DFT results

NbP2 [C2/m], (100) surface, 3.9 Å film; DFT (LDA) (remark: doubtful: it includes the strain energy of another functional's geometry); surface energy per unit area 2.36 J/m²
ordered AlP0.5As0.5 [Cm]; PBEsol+D3; calculated band-gap energy 1.25 eV
Mn3Fe3Co2 [P-4m2]; DFT-PBEsol (remark: doubtful); cell parameter a 3.956 Å; lattice parameter c 5.613 Å
ordered In0.5Ga0.5S [P63mc], atomically thin sheet, 3-layer slab; HSE06@PBE; calculated band-gap energy 1.94 eV
hexagonal close-packed Na; EAM (force field); atomic volume 43.2 Å3/atom; vs measured: volume = 37.81 Å³/atom (5 K, diffraction)
ZnCoBr4, atomically thin sheet; hybrid DFT (HSE06); ionisation energy 7.51 eV
FeNbSe4 [Cm], atomically thin sheet, thickness 1 layer; PBE+D3(BJ); vacuum work function 4.71 eV
LaAlO3 [I4/mcm]; SevenNet-0 (machine-learned potential); atomic volume 11.1 Å3/atom; vs measured: LaAlO3 (Pm-3m): volume = 11.11 Å³/atom (diffraction)
RuCuAl4 [P4/mmm], neutral Ru on the Cu site, calculated in a cell of 24 atoms; optB88-vdW; N(E) within ~0.4 eV of E_F 0.346 states/eV per atom
zinc-blende AlAs [F-43m], (110) surface, 10.0 Å film; HSEsol; ionisation energy 5.85 eV; vs measured: AlAs (F-43m): ionisation energy = 6 eV
Si5GeC2Sn2 [Imm2]; DFT (r2SCAN); calculated band-gap energy 0.00 eV
As2SSe2 [Cm], atomically thin sheet, thickness 1 layer; HSE06@PBE; calculated smallest valence-to-conduction band gap at the same k-point 1.664 eV